Computed values

Cs2Hg3S4 (Ibam) by DFT (PBEsol) → volume per atom 29 Å3/atom [experiment: volume 29.19 Å³/atom (293 K, diffraction)]
K2 O2 (Cmce) by vdW-DF-cx → computed E_gap 2.6 eV
rutile FeF2 (P42/mnm) by HSEsol → bulk modulus 114 GPa [experiment: bulk modulus 100 GPa]
spherocobaltite (CoCO3) by vdW-DF-cx → Co spin moment 2.45 μB
wurtzite BeO (P63mc) by PBE0 (remark: of the electrons alone, at long wavelengths) → refr. index 1.71, birefringence Δn 0.0160 [experiment: refractive index 1.719 (bromellite (wurtzite type), at 589 nm), size of the birefringence 0.015 (bromellite, at 589 nm)]
L12 ScAl3 (Pm-3m) by RPBE → G_iso 66.4 GPa, Young's modulus (isotropic average) 157 GPa, orientation-averaged Poisson's ratio 0.183, elastic stiffness constant C11 171 GPa, elastic stiffness constant C12 38.4 GPa, elastic stiffness constant C13 38.4 GPa [experiment: shear modulus 68 GPa, Young's modulus 166 GPa (295 K), Poisson's ratio 0.22 (L1_2, 298 K)]
Na6 O1 S8 Si3 (P21/c) by vdW-DF3-opt2 → formation energy per atom -1.2 eV/atom
Bi1 Er1 O9 W2 (Pnma) by HSE06+D3 (remark: 4f levels left out) → computed E_gap 4.1 eV